Computed values

## Ti<sub>2</sub>FeIr<sub>2</sub>CuGa<sub>2</sub> (space group P-4m2)
MACE-MPA-0 (machine-learned potential) results
ΔH<sub>f</sub>: -0.6 eV atom⁻¹

## TaZr<sub>2</sub>Mn (space group Immm), on the lattice of TaNb2Mn
HSE06 results
density of states N(E) averaged over approximately E<sub>F</sub> ± 0.2 eV: 0.661 states/eV per atom
⟨v<sub>F</sub>⟩: 4.360 10⁵ m/s

## HfSnS<sub>3</sub>Te (space group P3m1), on the lattice of TiSnS3Te
r²SCAN+D3(BJ) results
density of states N(E) averaged over approximately E<sub>F</sub> ± 0.2 eV: 0.287 states/eV per atom

## ZrS<sub>2</sub> (space group C2/m)
r²SCAN+D3(BJ)-ATM results
remark: doubtful: it includes the strain energy of another functional's geometry
ΔH<sub>f</sub>: -1.8 eV atom⁻¹
observed: ZrS2 (P-3m1): formation enthalpy -135.3 kcal/mol (298 K)

## PtSe (space group R3m), +1% biaxial strain in the (0001) plane
r²SCAN+SOC results
density of states N(E) averaged over approximately E<sub>F</sub> ± 0.2 eV: 0.449 states/eV per atom
E(ε) − E(0): 2.209 meV/atom
mean in-plane stress (negative in compression): 1.788 GPa

## antifluorite Mg<sub>2</sub>Si, +2% biaxial strain in the (111) plane, other dimensions held
PBEsol results
remark: without LO-TO splitting
highest Γ-point phonon frequency: 276 cm⁻¹
observed: unstrained Mg2Si (Fm-3m): highest zone-centre phonon 267 cm⁻¹ (at 300 K)

## RuIr (space group P-6m2)
LDA results
ΔH<sub>f</sub>: 0.0 eV atom⁻¹

## FePd<sub>3</sub> (space group R-3m)
r²SCAN results
lattice constant a: 5.461 Å
c-axis length: 6.685 Å
crystal density: 10.82 g cm⁻³
nearest-neighbor distance averaged over all atoms: 2.730 Å
mean Fe–neighbor distance (12 nearest neighbors): 2.730 Å

## CaAuMgSi<sub>2</sub> (space group I-4m2)
r²SCAN results
remark: without LO-TO splitting
highest Γ-point phonon frequency: 458 cm⁻¹

## PdF<sub>4</sub> (space group Fdd2)
rev-vdW-DF2 results
cell volume per atom: 12 Å³/atom
observed: volume 12.57 Å³/atom (diffraction)

## ZrS<sub>2</sub>Br<sub>2</sub> (space group C2/m)
r²SCAN+D3(BJ) results
remark: doubtful
electron effective mass m*: 1.82 m0

## IrAl<sub>2</sub> (space group Fm-3m)
rMGGAC results
density of states N(E) averaged over approximately E<sub>F</sub> ± 0.2 eV: 0.417 states/eV per atom
⟨v<sub>F</sub>⟩: 8.708 10⁵ m/s